DFT results

SnSi5 (I-4m2) | PBE | formation energy per atom 0.10 eV per atom
ZrRuNiSi2 (I-4m2) | LAK (remark: doubtful: it includes the strain energy of another functional's geometry) | formation energy per atom -0.77 eV per atom
W2RuPt (Pmm2) | PBEsol | formation energy per atom -0.13 eV per atom
CaCN2 (R-3m) | AM05 | formation energy per atom -0.87 eV per atom; vs experiment: formation enthalpy -83.8 kcal/mol (298 K)
NbZrN2 (P4/nmm) | PBEsol | formation energy per atom -1.54 eV per atom
NbRuSi (F-43m) | LDA | formation energy per atom -0.32 eV per atom
HfSiC2 (P3m1) | LDA (remark: doubtful: it includes the strain energy of another functional's geometry) | formation energy per atom -0.03 eV per atom
TaSiC2 (P-6m2) | r2SCAN | formation energy per atom 0.25 eV per atom
ScCuS2 (P3m1) | r2SCAN | formation energy per atom -1.51 eV per atom
IrCuAl2 (P4/mmm) | optB88-vdW | formation energy per atom -0.58 eV per atom
GaInP2 (P3m1) | r2SCAN | formation energy per atom -0.40 eV per atom
Ti4Mo2CN (P-3m1) | SevenNet-0 (machine-learned potential) (remark: doubtful: it relaxed to a cell whose proportions differ from the given one's by over 8%) | formation energy per atom -0.79 eV per atom
NbMo2B6 (R-3m) | PBE | formation energy per atom -0.46 eV per atom
ScInN2 (R3m) | PET-OMat-S+D3(BJ) (machine-learned potential) | formation energy per atom -0.89 eV per atom
TiSiC2 (P-4m2) | PBEsol | formation energy per atom -0.04 eV per atom
α-KHF2 (I4/mcm) | LDA (remark: doubtful: it includes the strain energy of another functional's geometry) | formation energy per atom -2.50 eV per atom; vs experiment: formation enthalpy -927.8 kJ/mol (298.15 K, evaluated thermochemical table)
LaIr2Si2 (I4/mmm) | PBE | formation energy per atom -1.02 eV per atom
MgZn3O4 (Pm-3m) | PBE (remark: doubtful: it includes the strain energy of another functional's geometry) | formation energy per atom -1.58 eV per atom
NbAlC2 (P3m1) | PBE (remark: doubtful: it includes the strain energy of another functional's geometry) | formation energy per atom 0.00 eV per atom
B2AsN (P-4m2) | PBE | formation energy per atom 0.12 eV per atom
RhCu (Pmmn) | PET-OMAD-S (machine-learned potential) | formation energy per atom 0.06 eV per atom
WRuSi (F-43m) | r2SCAN | formation energy per atom -0.20 eV per atom
SiTiN2 (R-3m) | r2SCAN | formation energy per atom -1.11 eV per atom
ZrVC2 (P4/mmm) | LDA | formation energy per atom -0.51 eV per atom
HfAu2Ga (Fm-3m) | LDA | formation energy per atom -0.46 eV per atom
HfWSi (P3m1) | r2SCAN | formation energy per atom 0.07 eV per atom
CoAl3 (P4/mmm) | PBEsol | formation energy per atom -0.28 eV per atom; vs experiment: CoAl3 (phase not stated): formation enthalpy -36.4 kcal/mol (298 K)
CaPt5 (P6/mmm) | PW91 | formation energy per atom -0.56 eV per atom
AlBPSb (P3m1) | PBEsol | formation energy per atom -0.05 eV per atom
HfRuPtSi2 (I-4m2) | r2SCAN (remark: doubtful: it includes the strain energy of another functional's geometry) | formation energy per atom -0.82 eV per atom
Ti2WAl5 (P4/mmm) | PBEsol | formation energy per atom -0.28 eV per atom
NbRu2Ti (Fm-3m) | PET-OMAD-S (machine-learned potential) | formation energy per atom -0.46 eV per atom